PBEsol run on Na2AlI3 (Immm) finished: energy of formation = -0.96 eV per atom
PBEsol run on Ba2CrNbSO5 (I4mm) (remark: not the ground state) finished: energy of formation = -2.44 eV per atom
HISS run on MgZnHg4Se4Te2 (Cm), 2 GPa finished: theoretical smallest direct gap = 1.131 eV
r2SCAN+rVV10 run on Ti2PtS2Se4 (P3m1) finished: lowest optical phonon at the zone centre (negative if imaginary) = 24.32 cm⁻¹
r2SCAN+rVV10 run on PbMg5Se6 (C2/m) finished: energy of formation = -1.30 eV per atom
LDA run on ReTe2 (P-6m2) finished: density of states within about 0.2 eV of the Fermi level = 0.777 states/eV per atom
PBEsol run on GaInF4 (C2/c) finished: theoretical smallest direct gap = 1.835 eV
SCAN+rVV10 run on Ba2IrZnO6 (Fm-3m), ε_biax = -2% in the (001) plane (remark: not the ground state) finished: density of states within about 0.2 eV of the Fermi level = 0.921 states/eV per atom, largest spin moment on one atom = 0.000 μB
PBEsol run on MgZnZr2Bi2 (Imma) finished: density of states within about 0.4 eV of the Fermi level = 0.448 states/eV per atom, shear modulus (Hill average) = 32.79 GPa, Young's modulus (Hill average) = 84.52 GPa, highest zone-centre vibration of the computed cell = 260.4 cm⁻¹, energy of mixing from MgZrBi and ZnZrBi in the P4/nmm structure = 13.14 meV/atom, Poisson's ratio (Hill average) = 0.289
r2SCAN+rVV10 run on Sc3AlO (P6_3/mmc) finished: volume = 17.0 Å³ per atom
vdW-DF2 run on Ta3S2 (I4/mmm) finished: volume = 19.7 Å³ per atom [experiment: Ta3S2 (Aem2): volume = 18.05 Å³/atom (diffraction)]
r2SCAN+D3(BJ)-ATM run on LiO (P4_2/mnm), 12 GPa finished: lowest optical phonon at the zone centre (negative if imaginary) = -108.3 cm⁻¹, mean electronic relative permittivity = 2.688, long-wavelength refractive index (mean over directions) = 1.639, birefringence (extraordinary less ordinary index) = -0.171
PBEsol run on Cu3AsTe4 (I-42m) finished: bulk modulus = 60 GPa
HSE06 run on Cr3Ge (Pm-3n), ε_biax = -3% in the (111) plane finished: density of states within about 0.2 eV of the Fermi level = 0.529 states/eV per atom, energy relative to the unstrained cell = 34.08 meV/atom, mean in-plane stress, positive in tension = -16.54 GPa
r²SCAN run on Na2SrSbH (P4/mmm) finished: energy of formation = -0.71 eV per atom
HISS run on CsOsF6 (R-3m) finished: elastic constant C44 = 3.46 GPa, largest spin moment on one atom = 1.779 μB, Poisson's ratio (Hill average) = 0.299, longitudinal speed of sound in a polycrystal = 2.033 km/s, transverse speed of sound in a polycrystal = 1.089 km/s, elastic Debye temperature = 134.4 K
r²SCAN run on LaN (P6_3/mmc) finished: energy relative to the wurtzite structure = 236.7 meV/atom
HSE06 run on Ra2AuInO4 (P4/mmm), ε_biax = +1.5% in the (110) plane finished: lowest optical phonon at the zone centre (negative if imaginary) = 49.89 cm⁻¹
DD-PBE0+SOC run on TlF (P4/nmm), 0.5 GPa finished: theoretical band gap = 3.86 eV
r²SCAN run on Zn4SSe2Te (Pmm2) finished: volume = 23.2 Å³ per atom
sX-LDA run on HfSeTe (P3m1), 3 GPa finished: volume = 24.1 Å³ per atom
DD-RSH-CAM run on YBS3 (C2/m), ε_biax = +0.75% in the (001) plane finished: theoretical smallest direct gap = 2.868 eV
PBEsol run on Hg2Zn3SSe4 (R3m) finished: volume = 24.1 Å³ per atom
PBEsol run on Cs3RbBr4 (Cmmm), +3% uniaxial strain parallel to [001] (remark: without LO-TO splitting) finished: top optical phonon = 85 cm⁻¹
HSE06 run on LaRu2Si2B (P4/mmm), on the lattice of LaRu2Al2B finished: theoretical band gap = 0.00 eV
r²SCAN run on Ni2AuAl (P4/mmm) finished: volume = 12.7 Å³ per atom
PBEsol run on PdAgO2 (Pmmm), ε_biax = +2% in the (001) plane finished: density of states within about 0.2 eV of the Fermi level = 0.389 states/eV per atom, mean Fermi velocity = 3.458 10⁵ m/s, energy relative to the unstrained cell = 4.859 meV/atom, mean in-plane stress, positive in tension = 2.964 GPa
LDA run on HgAl2Se2 (C2/m) finished: theoretical band gap = 1.09 eV
PBEsol run on SrCaLa4In2N2 (I4/mmm) finished: energy of formation = -0.85 eV per atom
r2SCAN+D3(BJ) run on 1T-HfSe2 (P-3m1), [1-100]–[11-20] shear strain: +2.4% finished: energy relative to the unstrained cell = 2.326 meV/atom, shear stress = 1.238 GPa
r²SCAN run on TaTiMn4 (F-43m) (remark: doubtful) finished: density of states within about 0.2 eV of the Fermi level = 0.567 states/eV per atom, spin polarisation near the Fermi level = 44.95 %, shear modulus (Hill average) = 101.2 GPa, Young's modulus (Hill average) = 256.9 GPa, elastic constant C11 = 317.0 GPa, elastic constant C12 = 119.9 GPa
MACE-MPA-0 (machine-learned potential) run on In2Al3As4Sb (Cm) finished: elastic Debye temperature = 266.3 K